First-principles data

Task: estimate the r2SCAN+rVV10 result for monoclinic Ba(N3)2 in P21/m.
Answer: volume per atom 15.9 Å^3/atom

Q: What does DFT (r2SCAN) give for monoclinic Sc4V23CuGe24 in C2?
A: The volume per atom is 15.1 Å^3/atom.

Q: What does DFT (r2SCAN) give for tetragonal Fe2Ni9Cu in P4/mmm?
A: The volume per atom is 10.8 Å^3/atom.

Q: What does DFT (r2SCAN) give for DyAg5Al7 in Imm2?
A: The volume per atom is 17.4 Å^3/atom.

Q: What does r2SCAN+U give for tetragonal Mg3SnV16O36 in I4?
A: The volume per atom is 11.6 Å^3/atom.

Task: estimate the r2SCAN+rVV10 result for NiCd2In in P63/mmc.
Answer: volume per atom 18.4 Å^3/atom

Q: What does DFT (r2SCAN) give for triclinic Pb15Zr16TiO48 in P1 (no spin)?
A: The volume per atom is 14.5 Å^3/atom.

Q: What does r2SCAN+rVV10 give for SrNi4As2 in P42/mnm?
A: The volume per atom is 14.6 Å^3/atom.

Q: What does r2SCAN+U give for monoclinic NaCrW2O8 in P2/c?
A: The volume per atom is 11.6 Å^3/atom.

Task: estimate the DFT (r2SCAN) result for cubic RhPd7 in Fm-3m.
Answer: volume per atom 14.9 Å^3/atom

Task: estimate the r2SCAN+rVV10 result for Al2Te3 in R-3c.
Answer: volume per atom 26.7 Å^3/atom

Task: estimate the r2SCANh result for trigonal Hf8Ge(CN2)3N10 in P-3m1.
Answer: volume per atom 12.7 Å^3/atom

Q: What does DFT (r2SCAN) give for tetragonal Zr4AgIn3 in I4/mmm?
A: The volume per atom is 21.4 Å^3/atom.

Q: What does DFT (r2SCAN) give for SiO2 in P6222?
A: The volume per atom is 13.7 Å^3/atom.
In experiments on it, the volume is 13.23 Å³/atom (diffraction).

Task: estimate the DFT (r2SCAN) result for monoclinic CsVTe2 in C2/c.
Answer: volume per atom 41.5 Å^3/atom

Q: What does r2SCAN+rVV10 give for orthorhombic HfGeS3 in Pnma?
A: The volume per atom is 23.0 Å^3/atom.

Q: What does r2SCAN+rVV10 give for AlB2-type TaB2 in P6/mmm?
A: The volume per atom is 9.1 Å^3/atom.
In experiments on it, the volume is 8.98 Å³/atom (diffraction).

Task: estimate the DFT (r2SCAN) result for AgMg2AlTe4 in I-42m.
Answer: volume per atom 32.3 Å^3/atom

Task: estimate the r2SCAN+U+rVV10 result for rhombohedral NiTc3O8 in R-3m.
Answer: volume per atom 11.5 Å^3/atom

Task: estimate the r2SCAN+rVV10 result for rhombohedral HgIn2Se3 in R3m.
Answer: volume per atom 29.5 Å^3/atom

Q: What does r2SCAN+rVV10 give for tetragonal Ba2SrTi2O7 in I4/mmm?
A: The volume per atom is 13.7 Å^3/atom.

Task: estimate the DFT (r2SCAN) result for tetragonal Cu7Au5 in P4/mmm.
Answer: volume per atom 14.1 Å^3/atom

Task: estimate the r2SCAN+rVV10 result for tetragonal Cd12Zn3PdTe16 in I-42m.
Answer: volume per atom 32.7 Å^3/atom

Task: estimate the DFT (r2SCAN) result for monoclinic Pd13Ga5 in C2/m.
Answer: volume per atom 14.7 Å^3/atom

Q: What does r2SCAN+rVV10 give for monoclinic PtIn15Se16S8 in Cm?
A: The volume per atom is 32.4 Å^3/atom.

Task: estimate the DFT (r2SCAN) result for tetragonal DyBi2O4Br in P4/mmm.
Answer: volume per atom 17.4 Å^3/atom
When it is measured, the volume is 17.17 Å³/atom (diffraction).

Q: What does DFT (r2SCAN) give for NaGeSbO5 in C2/c?
A: The volume per atom is 12.4 Å^3/atom.
When it is measured, the volume is 12.21 Å³/atom (diffraction).

Q: What does DFT (r2SCAN) give for rhombohedral CoO2H in R-3m?
A: The volume per atom is 7.6 Å^3/atom.
Experimentally, CoO2H (P63/mmc) has a volume of 7.77 Å³/atom (diffraction).

Q: What does r2SCAN+U give for ZnMn2O4 in I41/amd?
A: The volume per atom is 10.8 Å^3/atom.
In the lab, ZnMn2O4 (I41/amd) shows a volume of 10.80 Å³/atom (diffraction).

Task: estimate the DFT (r2SCAN) result for orthorhombic Pr3GaO6 in Cmc21.
Answer: volume per atom 15.3 Å^3/atom

Task: estimate the r2SCAN+rVV10 result for rhombohedral ZnAlPS in R3m.
Answer: volume per atom 19.9 Å^3/atom

Q: What does DFT (r2SCAN) give for monoclinic MoNi5 in C2/m?
A: The volume per atom is 11.2 Å^3/atom.